Li2 O6 Sb1 Ta1 (space group R3) / SevenNet-0 (machine-learned potential) / K0 130 GPa
BaPbNb2O6 (space group P4mm) / MACE-MPA-0 (machine-learned potential) / K0 156 GPa
K1 La1 O6 Zr2 (space group Pmm2) / SevenNet-0 (machine-learned potential) / K0 127 GPa
Cl1 Co2 P1 (space group P3m1) / PET-OMat-S (machine-learned potential) / K0 81 GPa
H6 Na3 O7 P1 (space group R3) / MACE-MPA-0 (machine-learned potential) / K0 43 GPa
2H-copper(I) aluminate (space group P63/mmc) / MACE-MPA-0 (machine-learned potential) / K0 168 GPa; vs observed: CuAlO2 (R-3m): bulk modulus 200 GPa (high-pressure X-ray diffraction)
As2 Ca1 Cd2 (space group P-3m1) / DFT (PBE) / K0 50 GPa
Al1 Ga2 O6 Sc1 (space group Cm) / MACE-MPA-0 (machine-learned potential) / K0 136 GPa
HgSnSTe (space group P4/mmm) / PET-OMat-S (machine-learned potential) / K0 45 GPa
Cd4 S1 Se1 Te2 (space group R3m) / PET-OMat-S+D3(BJ) (machine-learned potential) / K0 45 GPa
P3 V2 W1 (space group P-62c) / PET-OMAD-S (machine-learned potential) / K0 200 GPa
ordered Sn0.125Ge0.875 (space group P-43m) / GFN1-xTB (tight binding) / K0 69 GPa
Mo1 S1 Se1 (space group P63mc) / GFN1-xTB (tight binding) (remark: doubtful: it relaxed to a cell whose proportions differ from the given one's by over 8%) / K0 49 GPa
ordered Hf0.5Zr0.5N (space group P4/mmm) / PET-OMAD-S (machine-learned potential) / K0 255 GPa
Co4 Fe1 Ni3 (space group P-4m2) / MEAM (force field) / K0 198 GPa
tungsten triselenide (space group Pm-3m) / DFT (PBEsol) / K0 84 GPa